{"formula": "HfZr2N", "sg": "Immm", "xc": "GGA-PBEsol", "electronic density of states near the Fermi level (within about 0.2 eV) [states/eV per atom]": 0.575, "mean Fermi speed [10⁵ m/s]": 3.713, "Voigt–Reuss–Hill shear modulus [GPa]": 55.78, "polycrystalline Young's modulus (Hill) [GPa]": 148.6, "isotropic Poisson ratio (VRH)": 0.332, "speed of sound (longitudinal, polycrystalline) [km/s]": 5.004}
{"formula": "Co3PtCu", "sg": "R3m", "case": "at 2.5 GPa", "xc": "TM", "electronic density of states near the Fermi level (within about 0.2 eV) [states/eV per atom]": 0.799, "spin polarization P close to the Fermi level [%]": -61.29, "maximum site-projected spin moment [μ_B]": 1.828}
{"formula": "Hf2SnSSe5", "sg": "P3m1", "case": "-2% biaxial strain in the (0001) plane", "xc": "MGGAC", "reciprocal of the direction-averaged inverse hole effective mass [m_0]": 0.317}
{"formula": "Ag4Ga5Al", "sg": "P4/mmm", "xc": "r²SCAN", "mass per unit volume [g/cm^3]": 7.909, "⟨dNN⟩ [Å]": 2.855, "unit-cell parameter a [Å]": 2.855, "lattice constant c [Å]": 20.79, "⟨dNN⟩ (Ga site, 12-fold coordination) [Å]": 2.884}
{"formula": "SbNbO4", "sg": "C2/c", "xc": "r²SCAN", "atomic volume [A^3/atom]": 13.1, "measured": "SbNbO4 (Pna21): volume = 13.47 Å³/atom (diffraction)"}
{"formula": "tantalum diselenide", "sg": "R-3m", "case": "on the lattice of TaS2", "xc": "rVV10", "compression modulus [GPa]": 94, "measured": "unstrained TaSe2 (phase not stated): bulk modulus = 44 GPa"}
{"formula": "Ca3W2N6", "sg": "I4/mmm", "xc": "PET-OMat-S (machine-learned potential)", "atomic volume [A^3/atom]": 13.8}
{"formula": "TiAg5", "sg": "Cmmm", "xc": "r²SCAN", "heat of formation [eV atom⁻¹]": 0.10}
{"formula": "(benzene)tricarbonylchromium", "sg": "P21/m", "case": "at 3 GPa", "xc": "DFT-LDA", "calculated Eg^dir [eV]": 3.149}
{"formula": "K2VCl3F", "sg": "Immm", "case": "spins alternating (001) planes", "xc": "r²SCAN", "atomic volume [A^3/atom]": 23.4}
{"formula": "La2AgPb", "sg": "Fm-3m", "xc": "r²SCAN", "mass per unit volume [g/cm^3]": 8.148, "⟨dNN⟩ [Å]": 3.398, "unit-cell parameter a [Å]": 7.848, "⟨dNN⟩ (Pb site, 8-fold coordination) [Å]": 3.398}
{"formula": "Zr3PdNiCuAl3", "sg": "P-6", "case": "+1.5% biaxial strain in the (11-20) plane", "xc": "WC", "electronic density of states near the Fermi level (within about 0.2 eV) [states/eV per atom]": 0.636}
{"formula": "ScMnPd6", "sg": "P4/mmm", "xc": "DFT-LDA", "electronic density of states near the Fermi level (within about 0.2 eV) [states/eV per atom]": 0.856, "spin polarization P close to the Fermi level [%]": 5.81, "Voigt–Reuss–Hill shear modulus [GPa]": 74.97, "polycrystalline Young's modulus (Hill) [GPa]": 199.2, "second-order elastic constant C11 [GPa]": 252.8, "second-order elastic constant C12 [GPa]": 163.3}
{"formula": "Pd3TaTeSe7", "sg": "Pm", "case": "+2.4% uniaxial strain along [001], other dimensions held", "xc": "DFT-LDA", "calculated E_gap [eV]": 0.00}
{"formula": "BVO", "sg": "Cmcm", "xc": "SCAN", "strong-absorption edge at α = 10 × 10⁴ cm⁻¹ [eV]": 2.931, "reflectance at 589 nm [%]": 18.28, "589 nm refractive index": 2.494, "extinction coefficient k at 589 nm": 0.000, "193 nm refractive index": 2.602, "extinction coefficient k at 193 nm": 1.733, "measured": "BiVO4 (phase not stated): refractive index = 2.45 (at 670 nm, mean index)"}
{"formula": "RhNiCu2Al4", "sg": "Imm2", "xc": "r²SCAN", "electronic density of states near the Fermi level (within about 0.4 eV) [states/eV per atom]": 0.303, "energy relative to the ordered Amm2 structure [meV/atom]": 5.603}
{"formula": "C4H4O2", "sg": "P-1", "case": "at 1 GPa", "xc": "rVV10", "effective mass of electrons [m_0]": 3.00}
{"formula": "In2AlPSb2", "sg": "F222", "xc": "GGA-PBEsol", "atomic volume [A^3/atom]": 23.3}
{"formula": "C10H5Cl2NO2", "sg": "P-1", "case": "at 3 GPa", "xc": "rVV10", "remark": "doubtful", "effective mass of electrons [m_0]": 4.50}
{"formula": "ZrAu4", "sg": "I4/m", "case": "+2% biaxial strain in the (001) plane", "xc": "rev-vdW-DF2", "electronic density of states near the Fermi level (within about 0.2 eV) [states/eV per atom]": 0.362, "energy difference ΔE with respect to the unstrained lattice [meV/atom]": 3.622, "mean in-plane normal stress in the tension-positive convention [GPa]": 1.644}
{"formula": "MoIr3", "sg": "Cmcm", "xc": "HSE", "remark": "doubtful: it includes the strain energy of another functional's geometry", "heat of formation [eV atom⁻¹]": -0.39}
{"formula": "La2RuTiO6", "sg": "P4/mmm", "xc": "TPSS", "atomic volume [A^3/atom]": 12.4}
{"formula": "HfIrSi", "sg": "P-62m", "xc": "MACE-MPA-0 (machine-learned potential)", "remark": "without LO-TO splitting", "highest optical phonon frequency at Γ [cm^-1]": 351}
{"formula": "Ta6InBi", "sg": "Pm-3", "xc": "PET-MAD-S 1.6 (machine-learned potential)", "atomic volume [A^3/atom]": 18.8}